DFT results

Pb6S3SeTe2 in C2/m (-0.5% biaxial strain in the (100) plane) was studied in PET-OMAD-S (machine-learned potential), where its volume equals 28.5 Å³ per atom.
ScPb2TaO6 (scandium lead tantalum oxide) in Amm2 was studied in MACE-MPA-0 (machine-learned potential), where its volume equals 14.3 Å³ per atom.
Within DFT-PBE, Zn5SSe2Te2 in R3m (-1.2% uniaxial strain along [11-20]) is found to have a volume of 25.1 Å³ per atom.
Within DFT-PBEsol, BeZn3Se4 (beryllium zinc selenide) in P3m1 is found to have a volume of 21.1 Å³ per atom.
zinc-blende GaSb in F-43m (-0.75% biaxial strain in the (110) plane) was studied in PET-OMat-S+D3(BJ) (machine-learned potential), where its volume equals 28.5 Å³ per atom.
Measurements on C (P63/mmc) find a volume of 8.82 Å³/atom (diffraction). Within rVV10, graphite (carbon) in P63/mmc is found to have a volume of 8.9 Å³ per atom.
Within DFT-PBE, ordered In0.4Ga0.6P in I-4m2 is found to have a volume of 23.0 Å³ per atom.
Within DFT-PBE, HfSi2N4 in Cc is found to have a volume of 10.9 Å³ per atom.